Calculated properties

In2Ba3O6 (space group No. 139); r2SCAN; shear modulus: 42 GPa; Young's modulus: 110 GPa
KGdI4 (space group P-1); an estimate of Ce³⁺'s light (PBEsol ΔSCF and a learned potential's force constants); estimated Stokes shift of Ce³⁺: 0.14 eV; estimated width of each of Ce³⁺'s two emission bands at 300 K: 144 meV